As2O5 (space group C2/c, monoclinic) by DFT (r2SCAN) -> volume 11.5 Å³/atom; vs observed: As2O5 (P212121): volume 12.07 Å³/atom (diffraction)
LiAg4F5 (space group I4, tetragonal), without spin polarization by DFT (r2SCAN) -> volume 12.8 Å³/atom
PtGe (space group P6_3/mmc, hexagonal) by DFT (r2SCAN) -> volume 17.1 Å³/atom; vs observed: PtGe (Pnma): volume 16.08 Å³/atom (diffraction)
TiTa2Sb(PO4)6 (space group R3, rhombohedral) by r²SCANh -> volume 13.9 Å³/atom
BaPbSeBrF (space group P4/nmm, tetragonal) by optB86b-vdW -> volume 27.5 Å³/atom
Hf4AgHg (space group P4/mmm, tetragonal) by r²SCAN+rVV10 -> volume 20.7 Å³/atom
Mg2ScTe4 (space group R-3m, rhombohedral) by r²SCAN+rVV10 -> volume 29.6 Å³/atom
Nb2Ru5SiB2 (space group P4/mbm) by DFT (r2SCAN) -> volume 12.5 Å³/atom
La3Te3S (space group R3c, rhombohedral) by r²SCAN+rVV10 -> volume 30.1 Å³/atom
V2O5 (space group Imm2) by r²SCAN+U -> volume 12.8 Å³/atom; vs observed: V2O5 (Pmmn): volume 12.65 Å³/atom (diffraction)
MnAu3Sn4 (space group P-3m1, trigonal) by DFT (r2SCAN) -> volume 22.4 Å³/atom
Y2Se3 (space group Immm, orthorhombic) by DFT (r2SCAN) -> volume 29.4 Å³/atom
NiMoO4 (space group P-1) by r²SCAN+U+rVV10 -> volume 12.3 Å³/atom
CuHf4S8 (space group Pmma) by DFT (r2SCAN) -> volume 21.2 Å³/atom
Ta3Ir12Ge2 (space group C222) by DFT (r2SCAN) -> volume 15.2 Å³/atom
Ca5Tc6O24 (space group C2, monoclinic) by DFT (r2SCAN) -> volume 13.5 Å³/atom
SbTe2 (space group C2/m, monoclinic) by r²SCAN+D4 -> volume 33.6 Å³/atom
Na8Ca2Zr26N39 (space group P1, triclinic) by DFT (r2SCAN) -> volume 13.5 Å³/atom
MgCo2Ga4Ge (space group P2, monoclinic) by rev-vdW-DF2 -> volume 15.8 Å³/atom
SnTe (space group Cmcm, orthorhombic) by r²SCAN+rVV10 -> volume 31.7 Å³/atom; vs observed: SnTe (Fm-3m): volume 31.45 Å³/atom (diffraction)
CoPt (space group Cmcm, orthorhombic) by DFT (r2SCAN) -> volume 13.3 Å³/atom; vs observed: CoPt (P4/mmm): volume 13.34 Å³/atom (diffraction)
LuScC (space group F-43m, cubic) by DFT (r2SCAN) -> volume 19.1 Å³/atom
Ta3V7O25 (space group P4/n, tetragonal) by DFT (r2SCAN) -> volume 12.7 Å³/atom
Mg2Zn (space group P6_3/mmc, hexagonal) by DFT (r2SCAN) -> volume 19.5 Å³/atom